DFT results

| Compound | Space group | Case | Functional | Remark | Result | experiment |
|---|---|---|---|---|---|---|
| monoclinic CaFeOS | P21, monoclinic | (100)-plane biaxial strain: +2.4% | PBEsol | - | net magnetic moment 0.00 μB/atom | - |
| trigonal KBaBiI6 | P312, trigonal | - | WC | - | volume 49.5 Å³/atom | - |
| tetragonal Mo3WO12 | P4, tetragonal | - | r2SCAN | - | mean electron effective mass 0.25 m_e | - |
| rhombohedral NiTe | R-3m, rhombohedral | uniaxial [1-100] strain of -1% | rVV10 | - | lowest optical phonon at the zone centre (negative if imaginary) 74.79 cm⁻¹ | - |
| cubic Sr2RuBO6 | Fm-3m, cubic | - | PBEsol+DMFT | not the ground state | largest lasting moment of a d shell in the paramagnet 2.251 μB; largest instantaneous moment of a d shell 2.596 μB | - |
| tetragonal HfNb2Ru3 | P4/mmm, tetragonal | - | BEEF-vdW | - | density of states within about 0.2 eV of the Fermi level 1.236 states/eV per atom | - |
| orthorhombic RbIO3 | Pmn21, orthorhombic | - | PBEsol | - | volume 17.8 Å³/atom | RbIO3 (Pm-3m): volume 18.47 Å³/atom (diffraction) |
| rhombohedral Mg3CdSTe3 | R3m, rhombohedral | constrained to the Mg3ZnSTe3 lattice | r2SCAN | - | static dielectric constant 7.6 | - |
| tetragonal K2CdSnS4 | I-4, tetragonal | external pressure of 1 GPa | PBEsol | - | lowest optical phonon at the zone centre (negative if imaginary) 55.77 cm⁻¹; mean electronic relative permittivity 4.835; long-wavelength refractive index (mean over directions) 2.199; birefringence (extraordinary less ordinary index) -0.115 | - |
| orthorhombic Y2BiSbO8 | Cmmm, orthorhombic | - | PBEsol | without LO-TO splitting | highest zone-center phonon frequency 709 cm-1 | - |
| orthorhombic ReFeB2 | Amm2, orthorhombic | - | HSEsol | - | computed band gap 0.00 eV | - |
| trigonal ScInAl2O6 | P-3m1, trigonal | external pressure of 12 GPa | PBEsol | - | computed smallest direct gap 3.533 eV | - |